Within PBE+D3(BJ), Cl substituting for S (site 1 of 4) in WMoS4 (space group P-3m1) (4.17% Cl) is found to have a lattice constant a of 3.145 Å, a mean distance from the doped site to its 3 nearest neighbours of 2.509 Å and a change in volume per atom of -0.298 %. Within GGA-PBE, substitutional Ti on the Sc site in half-Heusler ScAuSn (on 1 of 8 sublattice sites) is found to have a lattice constant a of 6.493 Å, a mean distance from the doped site to its 4 nearest neighbours of 2.766 Å and a change in volume per atom of -0.864 %. rhombohedral ordered Ge0.75Si0.25 (space group R3m, #160) was studied in r²SCAN, where its lattice constant a equals 3.966 Å, its lattice constant c equals 19.43 Å, its density equals 4.631 g/cm³, its mean distance to the nearest neighbour equals 2.414 Å and its shortest distance between two atoms other than H equals 2.399 Å. Substitutional Te on the Cl site in SiS2-type BeCl2 (x_Te = 12.5%) was studied in r2SCAN+D3(BJ), where its lattice constant a equals 5.287 Å, its lattice constant b equals 10.31 Å, its lattice constant c equals 5.281 Å, its mean distance from the doped site to its 2 nearest neighbours equals 2.423 Å and its change in volume per atom equals 10.68 %. triclinic ordered SnS1.25Se0.75 (space group P1, #1) was studied in PBE+D3(BJ), where its lattice constant a equals 3.734 Å, its lattice constant b equals 6.458 Å and its lattice constant c equals 12.36 Å. monoclinic NbW2Si6 (space group C2/m, #12) was studied in GGA-PBE, where its lattice constant a equals 8.612 Å, its lattice constant b equals 3.245 Å, its lattice constant c equals 9.747 Å, its density equals 8.277 g/cm³, its mean distance to the nearest neighbour equals 2.643 Å and its β of the conventional cell equals 112.1 °. Within GGA-PBE, Ni3Sn-type Mg0.75Cd0.25 is found to have a lattice constant a of 6.302 Å and a lattice constant c of 5.100 Å. Measurements on it find a = 6.31 Å (hP8). Within r²SCAN, ilmenite-type ZnTiO3 (space group R-3) is found to have a lattice constant a of 5.082 Å, a lattice constant c of 13.89 Å, a density of 5.172 g/cm³, a mean distance to the nearest neighbour of 1.908 Å and a mean distance from Zn to its 6 nearest neighbours of 2.128 Å. Measurements on it find a = 5.077, c = 13.92 Å (ecandrewsite (ilmenite type), powder) and a density of 5.16 g/cm³. HfZr2N3 (space group P-3m1) was studied in GGA-PBEsol, where its lattice constant a equals 3.201 Å and its lattice constant c equals 7.877 Å. Within r²SCAN, spinel MgIn2O4 (space group Fd-3m) is found to have a lattice constant a of 8.945 Å, a density of 5.902 g/cm³, a mean distance to the nearest neighbour of 2.074 Å and a mean distance from Mg to its 4 nearest neighbours of 2.031 Å. In the lab, it shows a = 8.81 Å (spinel, inverse spinel). Within GGA-PBEsol, substitutional La on the Sr site in trigonal ordered Ba0.5Sr0.5Ga1.5Al0.5 (space group P3m1, #156) (on 1 of 4 sublattice sites) is found to have a lattice constant a of 4.382 Å, a lattice constant c of 9.689 Å, a mean distance from the doped site to its 12 nearest neighbours of 3.392 Å and a change in volume per atom of -1.262 %. Within GGA-PBE, substitutional Zn on the In site (4-fold site) in rhombohedral In2CS (space group R3m, #160) (on 1 of 14 sublattice sites) is found to have a lattice constant a of 3.810 Å, a lattice constant c of 19.97 Å, a mean distance from the doped site to its nearest neighbour of 2.012 Å and a change in volume per atom of -2.218 %. tetragonal AgCuIn4 (space group I422, #97) was studied in GGA-PBEsol, where its lattice constant a equals 6.723 Å, its lattice constant c equals 5.417 Å, its density equals 8.556 g/cm³, its mean distance to the nearest neighbour equals 2.817 Å and its mean distance from Cu to its 10 nearest neighbours equals 2.839 Å. Within rev-vdW-DF2, Pb3SO6 (space group P21/m) is found to have a lattice constant a of 7.174 Å, a lattice constant b of 5.812 Å, a lattice constant c of 8.139 Å, a density of 7.530 g/cm³, a mean distance to the nearest neighbour of 1.879 Å and a β of the conventional cell of 103.0 °. As measured, it has a = 7.168, b = 5.771, c = 8.036 Å (diffraction, on the paper's own axes) and a density of 7.59 g/cm³ (β, monoclinic). Within r2SCAN+D3(BJ), gray Se is found to have a lattice constant a of 4.320 Å and a lattice constant c of 5.019 Å. Experimentally, it has a = 4.364 Å (300 K). Substitutional Mn on the Ti site (site 2 of 3) in orthorhombic Ti3WAl8 (space group Amm2, #38) (on 1 of 9 sublattice sites) was studied in GGA-PBEsol, where its lattice constant a equals 7.867 Å, its lattice constant b equals 3.881 Å, its lattice constant c equals 11.96 Å, its mean distance from the doped site to its 12 nearest neighbours equals 2.766 Å and its change in volume per atom equals -0.793 %.